cubic RhAs (space group P2_13) by DFT-PBE → volume 15.5 Å³/atom; vs expt.: RhAs (Pnma): volume 15.09 Å³/atom (diffraction)
tetragonal ThCoAl2P (space group I4mm) by DFT-r2SCAN → bulk modulus 111 GPa
SrSeO4 (space group P21/c) by G0W0 with the Bethe-Salpeter equation (from r2SCAN) → theoretical optical gap by G0W0 and the Bethe-Salpeter equation 5.96 eV, energy of the lowest direct exciton by G0W0 and the Bethe-Salpeter equation 5.98 eV, theoretical binding energy of the exciton that the optical gap counts 1.42 eV
Gd13Pd2Ga3 (space group Immm) by a learned potential, which relaxed it where DFT didn't → volume, as a learned potential alone relaxes it 27.51 Å³ per atom, formation energy, as a learned potential alone relaxes it -0.392 eV per atom, energy above rivals, as a learned potential alone relaxes it 56 meV per atom
WCo (space group P4/mmm) by DFT-r2SCAN → formation energy 0.13 eV/atom
orthorhombic AgIO3 (space group Pnma) by DFT-r2SCAN → formation energy -0.30 eV/atom; vs expt.: AgIO3 (Pca21): formation enthalpy -42.02 kcal/mol, or -0.3644 eV/atom (298 K)
orthorhombic Sr3Ga2P4 (space group Pnnm) by DFT-r2SCAN → volume 25.1 Å³/atom
monoclinic GaV2O5 (space group Cc) by r2SCAN+U → volume 10.2 Å³/atom
K2Li3Mn3O8 (space group C2) by r2SCAN+U → net magnetic moment 0.12 μB/atom
MnSnO4 (space group Pnc2) by r2SCAN+rVV10 → volume 10.4 Å³/atom
(SCl3)2(S2O7) (space group C2) by r2SCAN+D4 → density 2.08 g/cm³, energy above competing phases 83 meV/atom
rhombohedral CoMnF6 (space group R-3) by DFT-HSE06 → largest atomic moment 2.65 μB, magnetisation 0.69 T, lead of parallel spins over the best other order 19 meV per magnetic atom